Computed values

According to WC, PtIr (Pmmn) has a calculated band gap Eg of 0.00 eV. According to PET-OMAD-S (machine-learned potential), tetragonal Au₂YGe₂ (#139) has a V/N of 19.4 A^3/atom. According to PET-OMat-S (machine-learned potential), orthorhombic Mg₂OS (#59) (+1.6% biaxial strain in (001), no Poisson relaxation) has an energy relative to the unstrained structure of 5.008 meV per atom and a ⟨σ∥⟩ (tension positive) of 3.386 GPa. At the OFR2 level, tetragonal IrSi₂ (#140) shows a ΔHf of -0.34 eV/atom. At the r2SCAN meta-GGA level, ZnAl2SiN4 (I-42m) shows a ρ of 4.092 g/cm³, an average nearest-neighbour interatomic distance of 1.821 Å, a length of lattice vector a of 4.408 Å, a unit-cell parameter c of 8.498 Å and a ⟨d⟩ from the Si site to its 4 NNs of 1.750 Å. According to HSE06 hybrid DFT, PdIn (Pm-3m) (+1% biaxial strain in the (111) plane) has a lowest optical phonon frequency at Γ (imaginary shown as negative) of 128.3 cm-1. According to r2SCAN meta-GGA, tetragonal AlZnPt₂ (#123) has a ρ of 14.08 g/cm³, an average nearest-neighbour interatomic distance of 2.676 Å, a length of lattice vector a of 3.999 Å, a unit-cell parameter c of 3.558 Å and a ⟨d⟩ from the Zn site to its 12 NNs of 2.727 Å. According to Stillinger-Weber (force field), monoclinic Cd₂Hg₂Se₃Te (#6) (remark: without LO-TO splitting) has an ω_max(Γ) of 239 cm-1. At the BEEF-vdW level, tetragonal AlGaSc₂N₄ (#82) (+0.8% (001) biaxial strain) shows a calculated band gap Eg of 2.92 eV. At the DFT (PBEsol) level, monoclinic HgAg₂GeS₂Te₂ (#5) shows a V/N of 26.2 A^3/atom. According to DFT (PBEsol), orthorhombic InAlGa₂P₄ (#38) has a lowest optical phonon frequency at Γ (imaginary shown as negative) of 61.48 cm-1. According to DFT (PBEsol), AlB2N3 (Imm2) (-1% biaxial strain in the (010) plane) has an energy relative to the unstrained structure of 3.155 meV per atom and a ⟨σ∥⟩ (tension positive) of -6.906 GPa. At the r2SCAN+D3(BJ) level, 1T-SnSe2 (P-3m1) shows a V/N of 26.3 A^3/atom. In experiments on it, the volume is 25.74 Å³/atom (diffraction). At the HSE06+D3(BJ) level, trigonal GaInSTe (#164) (-0.5% (0001) biaxial strain) shows a calculated band gap Eg of 0.46 eV. According to DFT (PBEsol), L21 Co₂MnGe has a V/N of 11.3 A^3/atom. At the r2SCAN meta-GGA level, tetragonal Cu₂BaB₂ (#139) shows a V/N of 16.2 A^3/atom.